Computed values

ordered Hg<sub>0.5</sub>Zn<sub>0.5</sub>Te (P3m1, No. 156), +1.5% [0001] uniaxial strain by DFT-LDA → E<sub>strain</sub> 1.455 meV atom⁻¹, stress along the uniaxial loading direction (positive for tension) 1.134 GPa
CoPt2Ni (Cmmm), +1.5% biaxial strain in the (100) plane by PET-OMat-S (machine-learned potential) (remark: not the ground state) → E<sub>strain</sub> 6.903 meV atom⁻¹, half-trace of the in-plane stress tensor (compression negative) 5.420 GPa
CuPt-ordered GaP<sub>0.5</sub>As<sub>0.5</sub>, (11-20) biaxial strain, ε = +0.75% by r2SCAN+D3(BJ) → theoretical VBM–CBM gap 1.41 eV [lab value: unstrained GaP0.5As0.5 (alloy, F-43m): band gap 2.0 eV (300 K)]
BaSc<sub>2</sub>SnO<sub>6</sub> (R32, No. 155) by GGA-PBEsol → effective mass of electrons 0.39 m_0
TiSiO<sub>4</sub> (F-43m, No. 216) by GGA-PBEsol (remark: doubtful: it includes the strain energy of another functional's geometry) → enthalpy of formation -2.94 eV per atom
CaLa<sub>2</sub>Sc (P-3m1, No. 164) by optB88-vdW → lowest zone-centre optic mode frequency (negative when imaginary) 37.45 cm⁻¹
ordered MgGe<sub>0.5</sub>Si<sub>0.5</sub>O<sub>3</sub> (Cc, No. 9) by AM05 → hole conductivity effective mass (directional harmonic mean) 2.342 m_0
wurtzite MgO, cell parameters taken from ZnO by r2SCAN meta-GGA → VRH shear modulus G 54.59 GPa, E<sub>VRH</sub> 143.1 GPa, elastic tensor component C<sub>11</sub> 208.7 GPa, elastic tensor component C<sub>12</sub> 101.0 GPa, elastic tensor component C<sub>13</sub> 83.83 GPa [lab value: unstrained MgO (Fm-3m): shear modulus 132 GPa (ceramic, 298 K, extrapolated to zero porosity), Young's modulus 310 GPa (ceramic, typical value)]